ordered Cd₀.₅Mg₀.₅S (P3m1, #156), gallium incorporated on the cadmium sublattice, 1-in-9 replacement
functional: r²SCAN
remark: doubtful: the moment doesn't fit the electron count, so bands are partly filled on this k-mesh
total spin magnetic moment of the cell: 0.750 μ_B
largest local spin magnetic moment μ_spin: 0.166 μ_B

Zr (Fm-3m), (001) surface, 4.5 Å film
functional: GGA-PBE
E_surf: 1.28 J m-2
measured: Zr (α (hcp), P63/mmc): mean surface energy 1.9 J/m²

t-Te (0001) surface, d_slab = 6.0 Å
functional: GGA-PBE
theoretical VBM–CBM gap: 0.55 eV
measured: bulk Te (P3121): band gap 0.33 eV

TaNb4N5 (P-6m2), Ti substituting for Ta, 1 in 4
functional: r²SCAN
unit cell dimension a: 2.947 Å
lattice parameter c: 14.35 Å
average distance from the dopant site to its 6 nearest neighbors: 2.215 Å
ΔV_atom/V_atom: -0.496 %

L12 PdAu₃ (Pm-3m, #221)
functional: GGA-PBE
cell volume per atom: 17.2 Å³/atom

SbSeI (Pnma, #62)
functional: r²SCAN
theoretical VBM–CBM gap: 1.28 eV
measured: band gap 1.66 eV

NbS₂, neutral sulfur vacancy in a sheet, calculated in a cell of 36 atoms
functional: GGA-PBEsol
workfunction: 5.88 eV

marcasite-type RuSb₂ (010) surface, d_slab = 13.3 Å
functional: GGA-PBEsol
E_surf: 1.34 J m-2

pyrite-type PdSe₂
functional: GGA-PBEsol
unit cell dimension a: 6.151 Å
theoretical density: 7.545 g/cc
average nearest-neighbor distance: 2.489 Å
minimum atomic pair distance r_min: 2.449 Å
measured: PdSe2 (distorted pyrite-type orthorhombic, Pbca): density 6.77 g/cm³

rhombohedral Al4C3 (R-3m), (11-20) surface, 6.7 Å film
functional: GGA-PBEsol
average nearest-neighbor distance: 1.952 Å
geometric slab thickness excluding atomic radii: 5.171 Å
minimum atomic pair distance r_min: 1.924 Å

GaAl₂As₃ (100) surface (I-4m2, #119), d_slab = 4.0 Å
functional: MACE-MPA-0 (machine-learned potential)
E_surf: 0.60 J m-2

AuAg (P-6m2, #187), neutral gold self-interstitial, calculated in a cell of 36 atoms
functional: GGA-PBE
largest displacement of a host atom: 0.939 Å

ZrTa2C3 (P-3m1), neutral Ta-on-Zr antisite, 24-atom cell
functional: GGA-PBE
average outward relaxation of the first-neighbor shell around the defect: -0.048 Å
largest displacement of a host atom: 0.048 Å

TiSn₂S₃Se₃ (R3, #146)
functional: r2SCAN+rVV10
remark: doubtful: it includes the strain energy of another functional's geometry
ΔHf: -0.75 eV per atom

Ga₂AsBr (R3m, #160), sulfur incorporated on the bromine sublattice, 14.3% S-doped, at a (0001) biaxial strain of -0.5% (ordered structure's axes)
functional: rev-vdW-DF2
unit cell dimension a: 4.024 Å
lattice parameter c: 23.44 Å
average distance from the dopant site to its 3 nearest neighbors: 2.413 Å
ΔV_atom/V_atom: -2.418 %

alpha-CdSO₄ (100) surface (Pmn2₁, #31), d_slab = 6.5 Å
functional: GGA-PBE
ionization potential: 7.47 eV

γ-Ni₂SiO₄, germanium incorporated on the silicon sublattice, 1-in-4 replacement
functional: DFT-LDA
theoretical widest gap in the density of states around EF: 0.413 eV
theoretical HOMO-LUMO gap: 0.413 eV

YInAl₂N₄ (R3m, #160)
functional: HSE
theoretical VBM–CBM gap: 2.30 eV

WMo2S6 (Cm)
functional: PBE+D3(BJ)
cell volume per atom: 17.2 Å³/atom

KY₂CuS₄ (Cmcm, #63)
functional: GGA-PBEsol
cell volume per atom: 21.9 Å³/atom
measured: volume 22.50 Å³/atom (diffraction)

In₂GaSb₃ (11-20) surface (P3m1, #156), d_slab = 6.8 Å
functional: GGA-PBEsol
conduction band minimum below the vacuum level: 4.54 eV

PtNi3Si8 (P4/mmm), Pd substituting for Ni (site 1 of 2), 1 in 6
functional: GGA-PBE
average DOS within approximately ±0.4 eV of the Fermi level: 0.306 states/eV per atom

TaNbAsP (010) surface (Imm2, #44), d_slab = 10.2 Å
functional: PET-OMat-S (machine-learned potential)
E_surf: 2.38 J m-2

Ti₃HfCN₃ (R3m, #160), vanadium incorporated on the titanium sublattice (site 1 of 3), +4.5% biaxial strain in the (0001) plane, 1/12 doping
functional: GGA-PBEsol
energy of substitution: 1.67 eV

HfVS₄ (P2/m, #10), two-dimensional structure, 2L
functional: GGA-PBE
average DOS within approximately ±0.2 eV of the Fermi level: 0.459 states/eV per atom
spin polarization near the Fermi level: 93.05 %
largest local spin magnetic moment μ_spin: 1.146 μ_B

Sb₂SeTe₂, bismuth incorporated on the tellurium sublattice (3-fold site) in a sheet, 1-in-14 replacement
functional: GGA-PBEsol
unit cell dimension a: 4.155 Å
distance between the outermost atomic planes: 7.488 Å
average distance from the dopant site to its 3 nearest neighbors: 2.990 Å
areal strain based on area per atom: -0.316 %

ordered CdSe₀.₅Te₀.₅ (11-20) surface (P3m1, #156), d_slab = 6.8 Å
functional: WC
conduction band minimum below the vacuum level: 3.76 eV

modified-fluorite RuO₂, neutral ruthenium vacancy, 24-atom cell, O-rich growth conditions
functional: MACE-MPA-0 (machine-learned potential)
ΔEf: -0.40 eV

Te5Se4 (P1)
functional: GGA-PBEsol
remark: doubtful
theoretical widest gap in the density of states around EF: 0.543 eV
theoretical HOMO-LUMO gap: 0.543 eV

h-MgO (10-10) surface, d_slab = 18.1 Å
functional: LAK
conduction band minimum below the vacuum level: 1.94 eV
measured: MgO (Fm-3m): electron affinity 1.2 eV

α-Si₃N₄ (P31c, #159), sulfur incorporated on the nitrogen sublattice (site 4 of 4), 1-in-16 replacement
functional: r²SCAN
remark: doubtful
energy of substitution: 5.34 eV

Ba₃N (P6₃/mcm, #193), strontium incorporated on the barium sublattice, 1-in-18 replacement
functional: GGA-PBEsol
unit cell dimension a: 7.515 Å
lattice parameter c: 6.906 Å
average distance from the dopant site to its 2 nearest neighbors: 2.574 Å
ΔV_atom/V_atom: -0.985 %